Calculated properties

Within LDA, the (11-20) surface of InAl3PAs3 (R3m) (6.1 Å film) is found to have an IP of 5.5 eV.

TiNbTa4Ni2Al16 (Fmm2) was studied in PBEsol, where its enthalpy of formation equals -0.2 eV atom⁻¹.

Neutral interstitial carbon (C_i) in Ba-Mg-Au compound BaMgAu (P-6m2) (relative to the pure elements, supercell of 24 atoms) was studied in LDA (remark: doubtful: it includes the strain energy of another functional's geometry), where its defect formation enthalpy ΔHf equals 2.1 eV.

Within vdW-DF-cx, a copper substitutional on gold (Cu_Au) in Hf-Co-Au compound Hf5Co2Au (I4/mcm) (substitution level 1/4) is found to have an average DOS within approximately ±0.4 eV of the Fermi level of 0.979 states/eV per atom.

Within PET-MAD-S 1.6 (machine-learned potential), a chlorine substitutional on selenium (Cl_Se) in a sheet of tin selenide (SnSe2) (substitution level 1/24) is found to have a ΔE_sub of -1.2 eV.

The (1 0 0) facet of hafnium zirconium nitride (Hf2ZrN) (Cmmm) (7.2 Å thick) was studied in HSE06, where its average DOS within approximately ±0.2 eV of the Fermi level equals 0.567 states/eV per atom.

Within PET-OMat-S (machine-learned potential), HfPd6Zn5 (Cmmm) is found to have a K0 of 140 GPa.

vanadium boride (VB) (I41/amd) was studied in MACE-MPA-0 (machine-learned potential), where its volume per atom equals 9 Å³ per atom. As measured, VB (Cmcm) has a volume of 9.16 Å³/atom (295 K, diffraction).

Within HSE06, HP2-SiS2 is found to have a calculated widest gap in the density of states around EF of 3.889 eV and a calculated gap between the highest occupied and lowest unoccupied levels of 3.889 eV.

the Li-Ca-Zn-Sn compound Li3Ca3Zn5Sn (Imm2) was studied in PBEsol, where its calculated density equals 3.997 g cm⁻³, its average nearest-neighbor distance equals 2.792 Å, its lattice parameter along the a axis equals 4.761 Å, its lattice parameter b equals 14.58 Å, its lattice parameter c equals 7.022 Å and its mean interatomic distance between calcium and its 14 nearest neighbouring atoms equals 3.206 Å.

Within LDA, tantalum molybdenum selenide (TaMo3Se8) (P-6m2) (remark: doubtful: it includes the strain energy of another functional's geometry) is found to have an enthalpy of formation of -0.7 eV atom⁻¹.

Within rVV10, ThBrCl (P21/m) is found to have a minimum optical phonon frequency ω_min at the Γ point (imaginary modes negative) of 74.52 cm^-1.